Computed values

- cubic SrNbO3: DFT-PBE V/N 13.4 Å³/atom; vs measured: SrNbO3 (Pnma): volume 13.07 Å³/atom (diffraction)
- ordered Sn0.2Si0.8C (space group P3m1, No. 156), +4.5% uniaxial strain along [11-20]: DFT-PBEsol lowest optical phonon frequency at Γ (imaginary shown as negative) 97.46 1/cm, mean high-frequency relative permittivity 7.810, polarization-averaged long-wavelength refractive index 2.795
- Al4TeSe2S (space group P3m1, No. 156), +1.5% biaxial strain in the (0001) plane, other dimensions held: PBE0 theoretical smallest direct gap 2.812 eV
- titanium orthosilicate (space group Cmmm, No. 65): DFT-PBEsol compression modulus 257 GPa